Cu4PtRh3 in P2/m, monoclinic, under an applied pressure of 12 GPa | r2SCAN meta-GGA | D(E) averaged from about 0.2 eV below to about 0.2 eV above EF 0.774 states/eV per atom
ScSmP2 in R-3m, rhombohedral, lattice parameters set to LaScP2 values | DFT (PBEsol) | D(E) averaged from about 0.2 eV below to about 0.2 eV above EF 2.384 states/eV per atom | Fermi velocity averaged over the Fermi surface 0.762 10⁵ m/s | degree of spin polarisation around EF 92.04 % | max. atomic spin moment ms 5.223 μ_B
Sn2Ir2Mg in P4/nmm, tetragonal | r2SCAN meta-GGA | enthalpy of formation -0.1 eV per atom
ZnMg5Se3Te3 in P3m1, trigonal, +0.75% equibiaxial strain in (11-20) | HSE06 hybrid DFT | ε⊥ (normal to the (11-20) plane) -0.681 %
RuO2 in P4_2/mnm, tetragonal, +0.5% equibiaxial strain in (110) | PET-OMAD-S (machine-learned potential) | volume per atom 10 A^3/atom [experiment: unstrained RuO2 (P42/mnm): volume = 10.45 Å³/atom (diffraction)]
Y4SiO8 in C2/m, monoclinic, under an applied pressure of 3 GPa | DFT (PBEsol) | volume per atom 13 A^3/atom
La3RhTe2 in I4/mmm | DFT (PBEsol) | C33 132.6 GPa | C44 20.03 GPa | polycrystalline Poisson's ratio ν (Hill average) 0.305 | speed of sound (longitudinal, polycrystalline) 3.644 km/s | shear sound speed (polycrystalline) 1.931 km/s | Debye temperature ΘD from the average sound velocity 205.3 K
Zr3C2N in Immm, orthorhombic | PET-OMAD-S (machine-learned potential) | lowest optical-branch frequency at the BZ center (negative for an imaginary mode) 190.7 cm^-1
SrGaF5 in Immm | HSE06 hybrid DFT | enthalpy of formation -3.4 eV per atom
H3PO4 in Cm, at 1 GPa | HSE06+D3 (remark: doubtful) | hole effective mass (harmonic mean over directions) 3.333 m_e
SnCrSrBaO6 in F-43m, cubic, under biaxial strain of +3% in the (001) plane, other dimensions fixed | r2SCAN meta-GGA | mean nearest-neighbor separation 2.160 angstrom | shortest Sn–neighbor distance in the first coordination shell 2.080 angstrom | d_max from Sn to its first coordination shell 2.099 angstrom
WNb in R-3m | vdW-DF-cx | enthalpy of formation 0.4 eV per atom
CoTeMoO6 in P2_12_12, orthorhombic | rVV10 (remark: not the ground state) | volume per atom 13 A^3/atom [experiment: volume = 12.94 Å³/atom (150 K, diffraction)]
Ga3AuAs2Se2 in P-4m2, tetragonal | rev-vdW-DF2 | volume per atom 24 A^3/atom
Pt3SSe5 in Cm, monoclinic | r²SCAN+rVV10 | volume per atom 21 A^3/atom
Ga2Si2O7 in C2/m, monoclinic, under uniaxial strain of -3.6% in the [001] direction, other dimensions fixed | DFT-LDA | electron effective mass m* 0.40 m_e